Cu2O(100) with 5.6×10¹⁴ cm⁻² bridging OH (copper native oxide model), (cyclopentadienyl)trimethoxohafnium adsorbed, slab cell with a surface area of 1.43 nm² by r²SCAN+rVV10 (remark: not checked against measurements) → molecular adsorption energy, E(surface + molecule) − E(surface) − E(molecule) -1.38 eV
near-interface Si dangling bond backed by three Si, Al2O3 on Si(001), 0.9 Å into the Si from interface 1, the upper (001) face of Si against Al2O3, total charge 0, reaction: Si-H + HF → Si-F + H2 by DFT-HSE06 (remark: one path at one site in one model; the bonds that change differ from those named; not checked against measurements) → initial-state energy relative to the isolated neutral passivated site and gas-phase HF -0.12 eV, TS energy vs. isolated neutral passivated site + HF(g) 1.75 eV, E_final − [E(isolated neutral passivated site) + E(HF, gas)] -0.11 eV, reaction energy for infinitely separated reactants and products -0.68 eV
initially bare InP(110) surface at HF coverage of 6.1 nm⁻², reaction HF(g) → HF(surface, split or whole), A = 1.47 nm² per surface cell by HSE06//r²SCAN+rVV10 (remark: r2SCAN+rVV10 missed its lab check on metals) → mean ΔE_rxn from zero up to this coverage -0.80 eV, avg. reaction energy, initial coverage 4.1 nm⁻², final coverage as stated -0.60 eV
entrance-channel complex of the gas-phase GaF3 + HCl → GaClF2 + HF protolysis, spin multiplicity 1 by PBE0-D3(BJ)//ωB97X-D3(BJ) (remark: not checked against measurements) → enthalpy relative to the separated reactants at 298 K -45.2 kJ mol⁻¹
O vacancy near the interface of SiO2 on Si3N4, distance to interface 2 = 2.6 Å, in a-SiO2, Si coordination number 2 by DFT-HSE06 (remark: one site in one model; not converged with the cell's size; this method missed its lab check) → trap energy ET − EV for the +2/0 transition, with respect to the a-Si3N4 valence band 0.71 eV, depth of the (+2/0) defect level below the conduction band edge of amorphous Si3N4 3.74 eV, trap energy ET − EV for the +2/0 transition, with respect to the a-SiO2 valence band 3.05 eV, depth of the (+2/0) defect level below the conduction band edge of amorphous SiO2 4.42 eV
4H-SiC, Au on the Si site (AuSi), 4H structure, hexagonal Si lattice site, charge-neutral, spin moment 3 μB, orientation-averaged by PBEsol (partly with r²SCAN force constants) + T-matrix and Boltzmann transport (remark: the same calculation in r2SCAN missed its lab check; leaves out scattering by the defect's spin or reorientation; rough, as it's largely extrapolated to long waves; from a small supercell, whose images affect the defect strongly) → κph (T = 300 K, n_def = 1 × 10²¹ cm⁻³) 33.4 W m-1 K-1
NbPtSi in Pnma, axes b < a < c by DFT-r2SCAN → unit-cell edge length a 6.464 Å, b 3.819 Å, c-axis length 7.385 Å; vs experiment: a = 6.411, b = 3.817, c = 7.356 Å (powder XRD, on the paper's own axes)
Tm-substituted polar orthorhombic ZrO2 with Tm on 12.5% of cation sites and 3.12% of the O sites vacant to compensate it, fully relaxed, one Zr28Tm4O62 special quasirandom structure (SQS), single-domain, x_1 along the long axis and x_3 along P, with P referenced to fluorite by DFT-PBEsol (remark: not checked against measurements) → elastic stiffness constant C11 320 GPa, elastic stiffness constant C22 371 GPa, elastic stiffness constant C33 362 GPa, elastic stiffness constant C23 131 GPa, elastic stiffness constant C13 104 GPa, elastic stiffness constant C12 137 GPa
Ti in place of one Si atom in the top plane of the Si/Ti-terminated C54-TiSi2(131) surface, axes a < b < c by RPBE on rescaled rev-vdW-DF2 geometries (remark: the same calculation in rev-vdW-DF2 missed its lab check on pure metals) → substitution energy of Ti for Si relative to bulk Ti and bulk Si 0.92 eV, seg. energy (ref. like site at depth 4.6 Å, negative favors this site) 0.08 eV
beta-Si3N4 in P63/m, C on Si's site next to a vacancy of N, in its lowest form at each charge by DD-r²SCAN (remark: not checked against measurements) → relaxation volume (charge state +3, electron reservoir at the VBM) -1.9 Å^3, relaxation volume for q = +3, EF at the CBM 4.9 Å^3, slope of defect formation energy vs. (001) biaxial tensile strain, charge state +3, Fermi level at VBM -196 meV/%, lowest slope of formation energy vs. tensile strain among defect orientations, uniaxial stress along [100], charge +3, Fermi level at the valence band maximum -102 meV/%, maximum strain derivative of the defect formation energy over orientations, uniaxial tension along [100], charge state +3, Fermi level at the VBM 29 meV/%
transfer of one CH3CH(CH3)O group from adsorbed Ti(CH3CH(CH3)O)3 to the Al-terminated Al3Ti(110) surface to leave adsorbed Ti(CH3CH(CH3)O)2 by RPBE//rev-vdW-DF2 (remark: this method puts whole depositions too far uphill) → reaction energy E_rxn, non-interacting separate adsorbates 0.39 eV
gas-phase reaction Co(dmap)2 → Co(dmap) + dmap, dmap: 1-dimethylamino-2-propoxo by a collision-limit estimate on r²SCAN-D4//PBE0-D3(BJ) (remark: not checked against measurements) → upper bound on log10(k∞/s⁻¹) at 200 °C -28.8, upper bound on log10(k∞/s⁻¹) at 300 °C -19.8, upper bound on log10(k∞/s⁻¹) at 400 °C -13.5
gas-phase oxidative addition Mo(CH2CHCH2)Cp(CO) + CH3CH2I → Mo(CH2CHCH2)(C2H5)CpI(CO) by ωB97X-D3(BJ) → Hirshfeld atomic charge q(Mo) in the product 0.45 e
*HCOO → *HCO + *O over Ni(111) by RPBE//rev-vdW-DF2 → ETS − EIS, with the adsorbed reactant as initial state 1.34 eV
peroxide defect formed by hole self-trapping (charge state +2) in amorphous In-Ga-Zn-O (In:Ga:Zn = 3:1:1), within a few angstroms of a valence-band-edge oxygen atom, originally with one zinc neighbor at 1.93 Å and indium neighbors at 2.15, 2.22 and 2.26 Å by DFT-r2SCAN (remark: a learned potential made the glass; not checked against measurements, and a related check on crystals missed; a single hole may be bound too weakly; one site in one model; includes a lasting rearrangement of the glass) → (2+/+) defect level below the bottom of the conduction band 1.21 eV, (2+/+) defect level above the top of the valence band 0.03 eV
tetragonal SrTiO3(001) exposing a bare TiO2 surface plane, etch step *Ti + *OH + HCl(g) → *Ti-Cl + H2O(g) (HCl turning OH into H2O, with its Cl going to Ti; once the site has reacted with 1 HCl), A = 1.21 nm² per surface cell by rev-vdW-DF2//r²SCAN+rVV10 (remark: not checked against measurements; a barrierless path may exist; a better way to the gas may need less; the barrier may be largely the molecule's release from another site) → overall barrier including desorption (largest rise from any state to a later one) 1.08 eV
polar orthorhombic (Pca21) ZrO2, stress-free, uniform polarization reversal with oxygen crossing the cation planes, through Pbcm by r²SCAN+rVV10 → average anion displacement during polarization switching, measured against the cations 0.695 Å, Z* of an anion averaged over its travel -2.02 e
perovskite SrHfO3 with 1 Y for Hf and 1 interstitial H in 8 formula units, lowest arrangement found, stress-free, space group P1, pseudocubic axes a ≤ b ≤ c, single domain at 0 K and fixed strain by DFT (LDA) (remark: the same calculation in r2SCAN+rVV10 missed its lab check) → lowest principal static k-value 23.8, median eigenvalue of the static permittivity tensor εs 28.1, largest principal component of the total (electronic + ionic) static dielectric tensor 32.7
gas-phase EI fragmentation WCl2Br + e⁻ → [WCl2]⁺ + Br + 2e⁻ by ωB97M-V//ωB97X-D3(BJ) (remark: not checked against measurements) → Eth (thermochemical, 0 K) 11.78 eV
*SiCH3 → *CH3 + *Si on theta-CuAl2(001) (Al-terminated) by harmonic transition-state theory on r²SCAN+rVV10//rev-vdW-DF2 (remark: the same calculation in rev-vdW-DF2 missed its lab check on barriers) → log10 of the forward rate constant in s⁻¹ at 200 °C 4.1, log10 of the forward rate constant in s⁻¹ at 300 °C 5.6, log10 of the forward rate constant in s⁻¹ at 400 °C 6.7, log10 of the site-normalized backward rate constant in s⁻¹ at unit coverages, 300 °C 3.7
clean molybdenum (110) surface, MoCl5 adsorbed on a full inhibitor layer of methanesulfonic acid (bound by MeSO3H → CH3SO3* + ½ H2; 5.9 per nm²), slab cell with a surface area of 1.54 nm² by r²SCAN+rVV10 (remark: the adsorbed precursor is ionized, so this holds only at about one per cell) → nearest-neighbor distance from the molecule's Cl to inhibitor H 2.53 Å, h(Mo) of the precursor above the uppermost heavy atom of the unperturbed layer 3.3 Å, net molecular charge in the adsorbed state (Bader partitioning) -0.78 e
gas-phase reaction SiH3(nBu) → SiH4 + C4H8, C4H8: 1-butene by CCSD(T)//PBE0-D3(BJ) (remark: not checked against measurements) → one-step enthalpy of the transition state relative to the reactants at 298 K 315.9 kJ mol⁻¹
gas-phase reaction InMe2(nBu) → InHMe2 + C4H8, C4H8: 1-butene by PBE0-D3(BJ) (remark: not checked against measurements) → ΔH_rxn at 298 K 102.8 kJ mol⁻¹, molar reaction entropy Δ_rS_m at 298 K and 1 bar 155 J/(mol K)
Co(CO)4 adsorbed on the Al/Co-terminated CoAl(110) surface by r²SCAN+rVV10//rev-vdW-DF2 (remark: the same calculation in rev-vdW-DF2 missed its lab check on binding energies; some starts fell apart, so it may be short-lived; the slab's lower magnetic state isn't used) → adsorption Gibbs free energy ΔG_ads(T, p) at T = 200 °C and p = 10 Pa, harmonic approximation -2.61 eV, adsorption Gibbs free energy ΔG_ads(T, p) at T = 300 °C and p = 10 Pa, harmonic approximation -2.32 eV, adsorption Gibbs free energy ΔG_ads(T, p) at T = 400 °C and p = 10 Pa, harmonic approximation -2.02 eV
reaction Ti(CH3CH(CH3)O)* → Ti(CH3C(CH3)O)* + H* on N/Ti-terminated TiN(100) by r²SCAN+rVV10//rev-vdW-DF2 (remark: the same calculation in rev-vdW-DF2 missed its lab check; the barrier may be too low, as DFT didn't follow the whole path; the top lies below the separated reactants or products) → ETS − EIS, with the adsorbed reactant as initial state 0.75 eV
free pair of neutral arsenic and zirconium atoms, state: lowest found, energy reference: free atoms by scalar-relativistic PBE0 (remark: not checked against measurements) → pair potential V(r) at r = 0.3 Å 8389.9 eV, pair potential V(r) at r = 0.35 Å 5664.2 eV, pair potential V(r) at r = 0.4 Å 3915.5 eV, pair potential V(r) at r = 0.45 Å 2809.0 eV, pair potential V(r) at r = 0.5 Å 2084.8 eV, pair potential V(r) at r = 0.6 Å 1115.6 eV
wurtzite AlN in P63mc, Mg on Al's site, charge -1, no free-carrier scattering, averaged over directions by PBEsol (partly with r²SCAN force constants) + T-matrix and Boltzmann transport (remark: the same calculation in r2SCAN missed its lab check on dopants that give free carriers; the defect's scattering is probably a little low) → defect density required to reduce the lattice thermal conductivity by 10% at 300 K 4.1e+19 cm^-3, defect density required to reduce the lattice thermal conductivity by 50% at 300 K 6.3e+20 cm^-3
gas-phase dissociative electron attachment e⁻ + (SiMeCl2)2 → CH3SiCl2SiCl2CH2 + H⁻, parent molecule: 1,1,2,2-tetrachloro-1,2-dimethyldisilane by ωB97M-V//ωB97X-D3(BJ) (remark: not checked against measurements) → Eth (thermochemical, 0 K) 3.58 eV
cleavage of the Si–C bond in Si(CH2SiH3)(OH)2-CH2SiH3 (model cluster for SiC or SiCO) by aqueous HF2⁻, with 3 extra explicit water molecules and 1 M etchant, via an associative route by ωB97M-V/SMD//B3LYP-D4 (remark: this method missed its lab check) → ΔG of the reactant complex vs. separated reactants (25 °C) 13.4 kJ mol⁻¹, Gibbs energy of activation Δ‡G for TS1 measured from the isolated reactants (formation of the Si-F bond, 25 °C) 71.1 kJ mol⁻¹, Gibbs free energy of the intermediate (adduct) relative to the separated reactants at 25 °C 49.9 kJ mol⁻¹, ΔG‡ of TS2 for Si–C cleavage with 3 H transfers at 25 °C, measured from the separated reactants 148.1 kJ mol⁻¹, Gibbs energy ΔG of the post-reactive complex relative to the reactants at infinite separation (25 °C) -88.0 kJ mol⁻¹
gas-phase negative ion formation via e⁻ + TiClBr → TiBr⁻ + Cl by B2GP-PLYP-D3(BJ)//ωB97X-D3(BJ) (remark: not checked against measurements) → Eth (thermochemical, 0 K) 3.86 eV
a-HfO2 with a surface OH coverage of 6.7 per nm², reaction [C4H4N]* + HfCp(NMe2)3 → NMe2* + [C4H4N]Hf(C5H5)(NMe2)2 (HfCp(NMe2)3 = (cyclopentadienyl)tris(dimethylamido)hafnium) at a full inhibitor layer of pyrrole (bound by pyrrole + OH* → C4H4N* + H2O; 3.3 per nm²), less one molecule per cell,, surface cell area 1.19 nm², p = 10 Pa by transition-state theory on r²SCAN+rVV10 (remark: not checked against measurements; from a constrained structure, not a true saddle; one patch of a glass that a learned potential made; with estimated vibrations) → log10 of the net turnover frequency in s⁻¹ at 150 °C, neglecting competing reactions -3.9, log10 of the net turnover frequency in s⁻¹ at 250 °C, neglecting competing reactions -3.8, log10 of the net turnover frequency in s⁻¹ at 350 °C, neglecting competing reactions -4.0
gaseous SnF4(NCMe)⁻, doublet, in loosely held pieces, anion of: (acetonitrile)tetrafluorotin by ωB97X-D3(BJ) → ZPE 1.448 eV